| Crystal | Space group | System | Functional | Remark | Energy of formation [eV per atom] | observed |
|---|---|---|---|---|---|---|
| In2GaAlO6 | Cm | - | PBE+D3(BJ) | doubtful: it includes the strain energy of another functional's geometry | -1.91 | - |
| Mn2CoPtNi12 intermetallic | I4/mmm, tetragonal | - | MACE-MPA-0 (machine-learned potential) | - | -0.06 | - |
| In2GaAlN4 | P3m1 | - | PBE | - | -0.32 | - |
| potassium sodium aluminum telluride KNaAl2Te4 | I422, tetragonal | - | PET-OMAD-S+D3(BJ) (machine-learned potential) | - | -0.69 | - |
| PdTeSe | P213, cubic | - | MACE-MPA-0 (machine-learned potential) | - | -0.32 | - |
| strontium calcium niobium oxide Sr5CaNb2O8 | I4/mmm, tetragonal | - | PBE | doubtful: it includes the strain energy of another functional's geometry | -2.12 | - |
| BaSiGe | I41md | - | PBEsol | - | -0.46 | - |
| TaSn3Se8 | P2/m | sheet, 1 layer | PBE+D3(BJ) | - | -0.34 | - |
| nickel selenide NiSe | P4/nmm, tetragonal | sheet, 1-layer slab | LDA | doubtful: it includes the strain energy of another functional's geometry | 0.03 | - |
| Rh3Co2Ru7 intermetallic | P-62m, hexagonal | - | PBEsol | - | 0.06 | - |
| Ca2Mg2CdCuS6 | P31m, trigonal | - | rev-vdW-DF2 | doubtful: it includes the strain energy of another functional's geometry | -1.27 | - |
| KCdCl3 | Pnma | - | PBE | - | -1.51 | formation enthalpy -844.7 kJ/mol, or -1.751 eV/atom (298 K, quoted from Glushko's handbook) |
| Ca8BiSb3O2 | Amm2, orthorhombic | - | r2SCAN | - | -1.83 | - |
| Nb3Mo3Al2C4 | P-3m1 | - | r2SCAN | - | -0.39 | - |
| AgP2 | P21/c | - | MACE-MPA-0+D3(BJ) (machine-learned potential) | - | -0.02 | formation enthalpy -11 kcal/mol (298 K) |
| NbOI2 | C2, monoclinic | - | LDA | doubtful | -1.81 | - |